First-principles data

## Ga2CuNi3Zr2(11-20) (P3m1, no. 156), 8.2 Å film
HSE results
computed VBM–CBM gap: 0.00 eV

## CsLaTe2 (R3m), (11-20) surface, 11.7 Å film
HSE results
computed VBM–CBM gap: 2.15 eV

## HgCu2SiSSe3(010) (Cm, no. 8), 4.0 Å film
HSE results
computed VBM–CBM gap: 2.18 eV

## Y6Ag4AlGa (C2/m)
vdW-DF3-opt2 results
computed VBM–CBM gap: 0.00 eV

## AgCuB2S4 (I-4, no. 82)
DD-RSH-CAM results
computed VBM–CBM gap: 3.26 eV

## Cu2Au3, film, in (001) orientation,, about 13 Å thick ({111} on the underlying tetragonal axes)
HSE results
computed VBM–CBM gap: 0.00 eV

## Ca2RbCsH6 (Fm-3m, no. 225)
HSE results
computed VBM–CBM gap: 4.39 eV

## GaZnPdRh, film, in (110) orientation,, about 8 Å thick, with Sn for the outermost Ga
r²SCAN results
computed VBM–CBM gap: 0.00 eV

## InHg2Se(010) (C2/m, no. 12), 10.2 Å film
HSE results
computed VBM–CBM gap: 0.25 eV

## Re2STe3 (P-1, no. 2), two-dimensional structure, 2 layers
HSE06+D3 results
computed VBM–CBM gap: 1.29 eV

## Ti4FePd3 (P4/mmm), (110) surface, 8.0 Å film
HSE results
computed VBM–CBM gap: 0.00 eV

## GeHfO3(11-20) (R3m, no. 160), 11.5 Å film
HSE results
computed VBM–CBM gap: 3.90 eV

## CoCaF4(001) (I4_1/a, no. 88), 10.9 Å film
HSE results
computed VBM–CBM gap: 5.29 eV

## ZnNiY2(110) (Fm-3m, no. 225), 7.3 Å film
DFT-LDA results
computed VBM–CBM gap: 0.00 eV

## MoTe2 (P-6m2, no. 187), two-dimensional structure, 2 layers
HSE results
computed VBM–CBM gap: 1.47 eV
experiment: MoTe2 (2H, P63/mmc): optical gap = 0.96 eV (few layers, film, 3 layers, 8 K, FTIR transmittance)

## CdAgCuGeTe4 (C2, no. 5)
ωB97X results
computed VBM–CBM gap: 4.54 eV